First-principles data

As measured, unstrained SrTiO3 (perovskite, Pm-3m) has an electronic permittivity of 5.2. With DFT (LDA), we obtain for cubic perovskite strontium titanate (under biaxial strain of +1.6% in the (001) plane, other dimensions fixed) a min. optical phonon freq. at Γ (imag. as negative) of -137.1 cm⁻¹ and a mean electronic dielectric constant ε_∞ of 6.445. With DFT-PBE, we obtain for N2 O3 Rb2 S1 Se2 (Pm, #6) a theoretical band gap of 1.08 eV. With DFT-PBEsol, we obtain for Cu2 Ti1 Zr1 (Amm2, #38) a theoretical band gap of 0.00 eV. With DFT-r2SCAN, we obtain for niobium phosphide (P-6m2, #187) a heat of formation of -1.10 eV/atom. Calculations on Pt1 Ru9 (P-6m2, #187) ((10-10) biaxial strain, ε = -1%) with DFT-r2SCAN yield a theoretical band gap of 0.00 eV. With PET-OMat-S (machine-learned potential), we obtain for Ag1 Mn1 (R-3m, #166) (remark: not the ground state; without LO-TO splitting) an ω_max(Γ) of 206 cm⁻¹. Calculations on Co3 Ni4 Pd8 Pt1 (R3m, #160) (P = 16 GPa) with DFT-r2SCAN yield a net magnetization of 0.70 μB/atom. Experimentally, Pb1 Se2 Ta1 (P-6m2) has a volume of 23.96 Å³/atom (diffraction). With DFT (LDA), we obtain for Pb1 Se2 Ta1 (P-6m2, #187) a volume per atom of 23.2 Å³ per atom. Calculations on Cd3 Se1 Te2 (Imm2, #44) ((010) biaxial strain, ε = -0.75%) with HSE06@PBE yield a theoretical minimum direct band gap of 1.199 eV. Calculations on TiCo2Ni (P4/mmm) (+1.6% biaxial strain in the (100) plane) with DFT (LDA) yield a net magnetization of 0.37 μB/atom. As measured, TiZn3 (Pm-3m) has a = 3.958 Å (L1_2 (AuCu3 type)). With DFT-PBEsol, we obtain for L12 TiZn3 a unit-cell edge length a of 3.860 angstrom, a density of 7.047 g/cm³ and a mean NN distance of 2.729 angstrom. Calculations on MgZnHgTe3 (C222) with PET-MAD-S 1.6 (machine-learned potential) yield a bulk modulus B of 41 GPa. With DFT-PBEsol, we obtain for Hf1 Pt1 S1 Se3 (P3m1, #156) an average DOS within approximately ±0.2 eV of the Fermi level of 0.115 states/eV per atom. Calculations on Li2BiSbO6 (P4/m) with WC (remark: doubtful: it includes the strain energy of another functional's geometry) yield a heat of formation of -1.16 eV/atom. With PBE+D3(BJ), we obtain for W3MoS4Se4 (Cm) (+1.6% biaxial strain in the (100) plane, other dimensions held) a direction-averaged hole mass m_h (harmonic mean) of 0.729 m0, a total energy per atom referenced to zero strain of 7.329 meV atom⁻¹ and an average in-plane stress (tensile positive) of 3.950 GPa. In the lab, unstrained MnNiO3 (R-3) shows an ordered moment of 2.2 μB (for Mn, neutron diffraction). With DFT-PBE, we obtain for ilmenite-type MnNiO3 (R-3, #148) (uniaxially strained by +4.5% along [1-100], zero transverse strain) (remark: not the ground state) a direction-averaged hole mass m_h (harmonic mean) of 1.787 m0, a largest local magnetic moment (spin contribution) of 2.946 μ_B, a total energy per atom referenced to zero strain of 17.76 meV atom⁻¹ and a σ_uniaxial (tensile > 0) of 13.02 GPa. With PBE0@PBE, we obtain for ZrGeSi2O8 (P3) a theoretical band gap of 7.25 eV. When PbS (Fm-3m) is measured, the volume is 25.98 Å³/atom (200 K, diffraction). With SevenNet-0 (machine-learned potential), we obtain for galena (PbS) (Fm-3m) a volume per atom of 27.1 Å³ per atom. With r2SCAN+D3(BJ)-ATM, we obtain for indium monotelluride (P63/mmc, #194) (remark: without LO-TO splitting) an ω_max(Γ) of 206 cm⁻¹. Calculations on an isolated sheet of Pt1 S2 Se2 Zr1 (uniaxial strain ε_xx = +4.5%, x ∥ shortest lattice vector) with DFT-PBEsol (remark: doubtful) yield an ionization potential (IP) of 5.85 eV. Calculations on Y3InC (Pm-3m) (-2.4% biaxial strain in the (110) plane) with PET-OMat-S (machine-learned potential) yield a total energy per atom referenced to zero strain of 16.37 meV atom⁻¹ and an average in-plane stress (tensile positive) of -4.738 GPa. With DFT-PBEsol, we obtain for Br1 Cl4 Na5 (I4/mmm, #139) a conduction-band effective mass of 0.37 m0. Calculations on Al1 O4 Sc1 Zn1 (R3m, #160) with DFT-PBEsol yield a conduction-band effective mass of 0.40 m0. Calculations on SnSi13 (R3) with DFT-PBEsol yield an aggregate shear-wave velocity V_S of 4.564 km s⁻¹ and a θ_D from the mean sound velocity of 546.9 K. Calculations on Ga1 Ge2 In1 Te5 (P3m1, #156) with rev-vdW-DF2 yield a density of 6.324 g/cm³, a mean NN distance of 2.889 angstrom, a unit-cell edge length a of 4.201 angstrom, a unit-cell parameter c of 16.63 angstrom and an average distance from the In site to its 6 nearest neighbors of 3.018 angstrom. With DFT-PBE, we obtain for LiBr (P63/mmc) (-1% biaxial strain in the (10-10) plane) a total energy per atom referenced to zero strain of 0.789 meV atom⁻¹ and an average in-plane stress (tensile positive) of -0.563 GPa. With DFT (LDA), we obtain for Ce1 In1 Pt1 (P-62m, #189) an average DOS within approximately ±0.2 eV of the Fermi level of 1.546 states/eV per atom. Calculations on Co1 Cu1 (Pm-3m, #221) with PET-OMat-S (machine-learned potential) yield a heat of formation of 0.26 eV/atom. With DFT-PBE, we obtain for C1 Si1 Ta1 Zr1 (R3m, #160) (P = 16 GPa) a volume per atom of 14.0 Å³ per atom. Calculations on In3 N8 Sc4 Y1 (Pm, #6) ((001) biaxial strain, ε = -1.6%) with DFT-HSE06 yield a theoretical band gap of 1.93 eV. Calculations on GeSiO4 (C2) (+3% uniaxial strain along [001]) with DFT-r2SCAN yield a unit-cell edge length a of 12.67 angstrom, a cell length b of 5.027 angstrom, a unit-cell parameter c of 8.770 angstrom, a density of 2.733 g/cm³, a mean NN distance of 1.657 angstrom and a min. Si–1NN distance of 1.614 angstrom. Calculations on double perovskite cesium sodium lanthanum chloride with DFT-PBE yield a volume per atom of 34.7 Å³ per atom.